DFT results

Formula, Symmetry, System, Functional, Remark, Result, experimental value
Cd2SeTe, "P2, no. 3", -, GGA-PBEsol, -, ρ_calc 6.554 g/cm³; mean distance to the closest neighbouring atom 2.695 Å; lattice parameter a 7.539 Å; unit cell dimension b 4.347 Å; c lattice constant 10.00 Å; cell angle beta (conventional cell) 90.02 degrees, -
IrRhAl2, "P4/mmm, no. 123", -, MACE-MPA-0 (machine-learned potential), -, Voigt–Reuss–Hill shear modulus 108.1 GPa; aggregate Young's modulus Y (VRH) 280.5 GPa; C11 352.5 GPa; C12 168.9 GPa; C13 175.0 GPa; C33 332.3 GPa, -
NbAs, "I41md, no. 109", -, SevenNet-l3i5 (machine-learned potential), -, B0 178 GPa, "bulk modulus = 180 GPa (tetragonal, high-pressure XRD)"
B2 NiAl, "Pm-3m, no. 221", -0.8% biaxial strain in the (110) plane, GGA-PBE, -, density of states within about 0.2 eV of the Fermi energy 0.411 states/eV per atom; Fermi-surface average of vF 7.356 10⁵ m/s; strain energy per atom 1.410 meV atom⁻¹; average in-plane stress (tensile positive) -2.608 GPa, -
KCdSb, P4/nmm, -2% biaxial strain in the (001) plane, PET-MAD-S 1.6 (machine-learned potential), -, lowest q = 0 optical phonon frequency ν_opt (minus sign if imaginary) 50.16 1/cm, -
Mg2PBr, "P-6m2, no. 187", -, HSE06@PBE, -, computed smallest direct gap 1.635 eV, -
In3As2Sb, Imm2, -, r²SCAN, -, lattice parameter a 4.432 Å; unit cell dimension b 13.28 Å; c lattice constant 6.246 Å; ρ_calc 5.563 g/cm³; mean distance to the closest neighbouring atom 2.675 Å, -
KH2PO3S, Cm, -, HSE06@PBE, -, computed energy band gap 6.0 eV, -
In2B3N3P2, "Cm, no. 8", at 5 GPa, HSE06@PBE, -, computed energy band gap 1.2 eV, -
Fe2CoPd, "P4/mmm, no. 123", -, GGA-PBEsol, -, Fermi-surface average of vF 3.367 10⁵ m/s; spin polarization around the Fermi energy -59.16 %; maximum local spin moment 2.827 μB, -
MgZnO2, "Cm, no. 8", +0.5% biaxial strain in the (010) plane, rigid-ion Morse (force field), -, strain energy per atom 0.257 meV atom⁻¹; average in-plane stress (tensile positive) 0.697 GPa, -
Al3Hf2C2N3, "Imm2, no. 44", -, MACE-MPA-0 (machine-learned potential), -, formation energy per atom -0.9 eV atom⁻¹, -
TiV4Mo, "F-43m, no. 216", +1.6% uniaxial strain along [001], CHGNet 0.3.0 (machine-learned potential), -, "strain energy per atom 0.904 meV atom⁻¹; σ (uniaxial, tension positive) 1.217 GPa", -
NbIrAl2, I-4m2, -, LDA (VWN), -, density of states within about 0.2 eV of the Fermi energy 0.646 states/eV per atom; Fermi-surface average of vF 3.213 10⁵ m/s, -
WNi2Al, "Fm-3m, no. 225", at 8 GPa, GGA-PBEsol, -, lattice parameter a 5.787 Å; ρ_calc 11.25 g/cm³; mean distance to the closest neighbouring atom 2.506 Å; minimum distance from W to its nearest neighbors 2.506 Å; distance from W to its farthest first-shell neighbor 2.506 Å; relative volume change -3.166 %, -
InAlO3, "R3c, no. 161", -, DFT-LDA, -, computed smallest direct gap 2.391 eV, -
BaSrO2, "R-3m, no. 166", "-4.5% biaxial strain in the (0001) plane, other dimensions held", MACE-MPA-0 (machine-learned potential), -, strain energy per atom 48.60 meV atom⁻¹; average in-plane stress (tensile positive) -9.846 GPa, -
NbN, "P63mc, no. 186", -, GGA-PBE, -, ρ_calc 6.701 g/cm³; mean distance to the closest neighbouring atom 1.984 Å; lattice parameter a 3.189 Å; c lattice constant 6.015 Å; minimum pair distance r_min around Nb sites 1.984 Å, "NbN (fcc, Fm-3m): density = 8.41 g/cm³ (from lattice parameter)"
CoIrGeSi, "Pmn21, no. 31", -, r²SCAN, -, density of states within about 0.2 eV of the Fermi energy 0.464 states/eV per atom, -
gamma-WO3, -, -0.8% biaxial strain in the (001) plane, GGA-PBEsol, doubtful, conduction-band effective mass 0.42 mₑ, "unstrained WO3 (P21/c): electron mass = 0.9 m_e (298 K, approximate value)"
SrCaGe, Pnma, -, HSE06@PBE, -, computed smallest direct gap 0.885 eV, -
zinc-blende FeN, F-43m, -, GGA-PBE, -, density of states within about 0.2 eV of the Fermi energy 0.651 states/eV per atom; Fermi-surface average of vF 3.666 10⁵ m/s, -
Si2GeO6, "C2, no. 5", +0.8% biaxial strain in the (001) plane, GLLB-SC, -, conduction-band effective mass 0.58 mₑ, -
AlB5N6, "Amm2, no. 38", at 2 GPa, rev-vdW-DF2, doubtful, conduction-band effective mass 0.87 mₑ, -
NaInV2O6, "C2/c, no. 15", -, PBE+U, -, formation energy per atom -2.2 eV atom⁻¹, -
Zr2Mo2C3Si, "P63mc, no. 186", +0.75% uniaxial strain along [1-100], GGA-PBEsol, -, volume 13 Å³ per atom, -
In2PSb, "P-4m2, no. 115", -, PET-OMat-S (machine-learned potential), -, volume 31 Å³ per atom, -
SnPtSe4, -, "2D slab, on the lattice of SnPtS4", GGA-PBE, -, computed energy band gap 0.5 eV, -
Mg4ZnO5, "Immm, no. 71", -, GGA-PBE, -, mh* (harmonic average over directions) 2.118 mₑ, -
Ta3SbO10, "Pmm2, no. 25", +1.2% uniaxial strain along [001], GGA-PBEsol, -, volume 14 Å³ per atom, -
Ge5Si7, "P3m1, no. 156", -, GGA-PBE, -, B0 76 GPa, -
AuBi3, "P4/mmm, no. 123", -, GGA-PBEsol, -, volume 30 Å³ per atom, -